Computed values

Cd$_{2}$ZnSe$_{3}$ in No. 119, ε$_{biax}$ = +3% in the (001) plane by HSE06@PBE -> calculated E$_{g}$ 1.4 eV; vs observed: unstrained Cd2ZnSe3 (alloy, P63mc): band gap 1.99 eV (295 K, photoluminescence)
K$_{5}$RbS$_{6}$ in No. 38, ε$_{biax}$ = -1.5% in the (100) plane by HSE06@PBE -> calculated E$_{g}$ 2.5 eV
ordered Mg$_{0.5}$Zn$_{0.5}$Sn$_{2}$O$_{5}$ in No. 38 by r²SCAN -> calculated E$_{g}$ 2.0 eV
HfNb$_{2}$N$_{3}$ in No. 139, ε$_{biax}$ = +1.5% in the (110) plane by WC -> calculated E$_{g}$ 0.0 eV
AuCuSn2 in P-3m1, +1.5% uniaxial strain along [1-100] by revPBE+D3(BJ) -> calculated E$_{g}$ 0.0 eV
Ge3Si11 in Imm2, at 1.5 GPa by r²SCAN+rVV10 -> calculated E$_{g}$ 0.6 eV
CdSnO$_{2}$ in No. 107, lattice fixed to that of MgSnO$_{2}$ by HSE06 -> calculated E$_{g}$ 1.8 eV
GaAlO$_{3}$ in No. 155, ε$_{biax}$ = -3.6% in the (11$\bar{2}$0) plane by HSE06@PBE -> calculated E$_{g}$ 6.2 eV; vs observed: GaAlO3 (alloy, R-3c): band gap 6.45 eV (film, XPS energy-loss onset)
BaZrTe$_{6}$ in No. 38, ε$_{biax}$ = -3% in the (001) plane by GGA-PBE -> calculated E$_{g}$ 0.0 eV
Sr$_{2}$Pt$_{2}$Cd in No. 71, under +4.5% shear between [100] and [010] by GGA-PBE -> calculated E$_{g}$ 0.0 eV
Ru$_{9}$Rh in No. 187, ε$_{biax}$ = +2.4% in the (0001) plane by GGA-PBEsol -> calculated E$_{g}$ 0.0 eV
Hg$_{3}$Se$_{2}$Te in No. 164 by RPBE -> calculated E$_{g}$ 0.0 eV
In3AlGa2P3As3 in P31m, P31m order with 67% unlike pairs by HSEsol -> calculated E$_{g}$ 0.7 eV
ordered NbW$_{0.5}$Mo$_{0.5}$Se$_{4}$ in No. 25, (010)-plane biaxial strain: +1%, cell clamped out of plane by r²SCAN+D3(BJ) -> calculated E$_{g}$ 0.0 eV
Al$_{3}$PAs$_{2}$ in No. 44, P = 6 GPa by mBJ -> calculated E$_{g}$ 2.1 eV
GeSi$_{3}$C$_{3}$Sn in No. 156, P = 2 GPa by GFN1-xTB (tight binding) -> calculated E$_{g}$ 0.0 eV
epsilon-indium monoselenide, ε$_{biax}$ = -0.8% in the (0001) plane by GW (G₀W₀@PBE) -> calculated E$_{g}$ 1.0 eV; vs observed: unstrained InSe (P-6m2): band gap 1.31 eV (4 K, near-band-edge photoluminescence peak)
ordered Si$_{0.75}$Ge$_{0.25}$O$_{2}$ in No. 47, +0.5% strain applied along the [100] axis by PBE0@PBE -> calculated E$_{g}$ 6.8 eV
TiSiC$_{2}$ in No. 186, -3% strain applied along the [0001] axis by BLYP -> calculated E$_{g}$ 1.3 eV
Mg2SSe in P3m1, +2% uniaxial strain along [0001] by GW (G₀W₀@PBE) -> calculated E$_{g}$ 4.3 eV
O3-NaCoO2 in R-3m, -4.5% uniaxial strain along [0001] by GW (G₀W₀@PBE) -> calculated E$_{g}$ 1.8 eV
MgZn5Te6 in R3 by HSE06 -> calculated E$_{g}$ 2.3 eV
ordered LiTa$_{0.5}$Nb$_{0.5}$O$_{3}$ in No. 123 by HSE06@PBE -> calculated E$_{g}$ 3.5 eV
calcium sulfate (CaSO$_{4}$) in No. 216, +1% strain applied along the [001] axis by GGA-PBE -> calculated E$_{g}$ 5.0 eV
α-LiAlO2 in R-3m, -0.5% uniaxial strain along [0001] by GGA-PBE -> calculated E$_{g}$ 6.5 eV
ScCuOTe in No. 25, ε$_{biax}$ = +3% in the (001) plane by GGA-PBEsol -> calculated E$_{g}$ 0.0 eV
orthorhombic tridymite (silica) in No. 20 by r²SCAN -> calculated E$_{g}$ 6.1 eV; vs observed: SiO2 (phase not stated): band gap 9.0 eV (indirect)
CrMn2S3 in C2/m by WC -> calculated E$_{g}$ 0.0 eV
ordered In$_{0.5}$Ga$_{0.5}$P$_{0.5}$Sb$_{0.5}$ in No. 156 by HSE06+D3(BJ) -> calculated E$_{g}$ 0.7 eV
Sn3SiC4 in P-43m, +1% biaxial strain in the (001) plane by HSE06@PBE -> calculated E$_{g}$ 2.2 eV
Al2AsSb in Ima2 by GGA-PBE -> calculated E$_{g}$ 0.5 eV
cubic CaZrO3 in Pm-3m, at 6 GPa by GW (G₀W₀@PBE) -> calculated E$_{g}$ 5.2 eV